Calculated properties

compound; symmetry; case; method; remark; result; experiment
orthorhombic Ga3PAsSb; Imm2; neutral Ga vacancy (V_Ga) (next to 2 As and 2 P), vs. pure elements, 30 atoms/cell; PBE+D3(BJ); doubtful: it includes the strain energy of another functional's geometry; ΔE_f 3.1 eV; -
trigonal GeSi2C3; P3m1; neutral C vacancy (V_C) (next to 1 Ge and 3 Si), vs. pure elements, 24 atoms/cell; DFT (PBE); -; ΔE_f 3.5 eV; -
orthorhombic MoW2(010) slab; Fmmm; film 11.1 angstroms in thickness; DFT (PBEsol); -; surface energy γ 3.4 J m-2; -
Al3AsSb2; Imm2; (010) surface, 6.4 Å film; DFT (r2SCAN); -; surface energy γ 0.7 J m-2; -
cubic ZnCa3O4; P-43m; -; DFT-LDA; -; CBM effective mass 0.37 m0; -
tetragonal Cu2SrSb2(100) slab; P4/nmm; film 9.0 angstroms in thickness; DFT (r2SCAN); -; surface energy γ 0.7 J m-2; -
tetragonal AlCuCoTi(110) slab; P4mm; film 7.9 angstroms in thickness; DFT (PBEsol); -; "average nearest-neighbor distance 2.432 Å; geometric slab thickness excluding atomic radii 6.300 Å; minimum nearest-neighbour distance 2.321 Å"; -
trigonal ZrSiC2; P3m1; Sc on the Zr site (Sc_Zr) (site 1 of 2), 1 of 8 replaced; DFT (PBE); doubtful: it includes the strain energy of another functional's geometry; substitutional energy 0.8 eV; -
GaAl3O6; R-3; (11-20) surface, 9.7 Å film; PBE0@PBE; -; theoretical lowest direct band-gap energy E_dir 5.694 eV; GaAl3O6 (alloy, R-3c): band gap 7.88 eV (film, XPS energy-loss onset)
rhombohedral Al2GaScO6; R3; neutral Ga vacancy (V_Ga), 40-site supercell; DFT-LDA; -; "cell spin magnetic moment 3 Bohr magnetons; largest single-site spin moment (m_max) 0.333 Bohr magnetons"; -
rutile VO2(100) slab; -; film 11.5 angstroms in thickness; vdW-DF-cx; -; theoretical energy band gap 0.0 eV; bulk VO2 (monoclinic M1, P21/c): band gap 0.6 eV
trigonal Nb2TaZrN4(11-20) slab; P3m1; film 4.5 angstroms in thickness; r2SCAN+D3(BJ)-ATM; -; average DOS within approximately ±0.2 eV of the Fermi level 0.645 states/eV per atom; -
Ge3Sn2SiN8; R-3m; -; r2SCAN+SOC; -; "theoretical max. energy gap near E_F 1.881 eV; theoretical HOMO-LUMO energy gap ΔE_HL 1.881 eV"; -
chalcopyrite GaCuTe2(110) slab; -; film 4.2 angstroms in thickness; HSE03; -; theoretical lowest direct band-gap energy E_dir 2.067 eV; bulk GaCuTe2 (chalcopyrite, I-42d): band gap 1.24 eV (direct)
PdTe2; P-3m1; (11-20) surface, 6.1 Å film; DFT (PBEsol); -; "average nearest-neighbor distance 2.621 Å; geometric slab thickness excluding atomic radii 3.831 Å; minimum nearest-neighbour distance 2.593 Å"; -
gamma′-Co3W; -; neutral B interstitial (B_i), 32-site supercell; DFT (PBE); -; "average DOS within approximately ±0.4 eV of the Fermi level 0.788 states/eV per atom; DOS spin polarization near E_F -5.84 %; cell spin magnetic moment 3.024 Bohr magnetons; largest single-site spin moment (m_max) 0.224 Bohr magnetons"; -
rhombohedral Ti4C3N; R-3m; S on the N site (S_N), 1 of 4 replaced; DFT (PBEsol); -; average DOS within approximately ±0.4 eV of the Fermi level 0.231 states/eV per atom; -
Cs2PbGeCl6; Fm-3m; -; DFT (PBE); -; incompressibility 24 GPa; -
cubic Al2RhOs(110) slab; Fm-3m; film 4.2 angstroms in thickness; PET-OMat-S (machine-learned potential); -; surface energy γ 2.2 J m-2; -
Cu3Al; Pmmn; (100) surface, 8.5 Å film; DFT-LDA; -; average DOS within approximately ±0.2 eV of the Fermi level 0.404 states/eV per atom; -
orthorhombic TaZrBa2O6; Cmmm; Na on the Ba site (Na_Ba), 1 of 6 replaced; DFT (r2SCAN); -; "cell parameter a 5.842 Å; lattice parameter b 5.844 Å; cell parameter along the c axis 8.273 Å; average bond length at the dopant site (12 nearest neighbors) 2.942 Å; lattice volume change on a per-atom basis -1.335 %"; -
orthorhombic SnMg2S3; Immm; -; DFT (PBE); -; CBM effective mass 0.39 m0; -
rhombohedral Cu4SrAs2(10-10) slab; R-3m; film 3.6 angstroms in thickness; DFT-LDA; -; average DOS within approximately ±0.2 eV of the Fermi level 0.285 states/eV per atom; -
orthorhombic HfO2(001) slab; Pbca; film 5.1 angstroms in thickness; PBE0@PBE; -; ionization energy 8.9 eV; -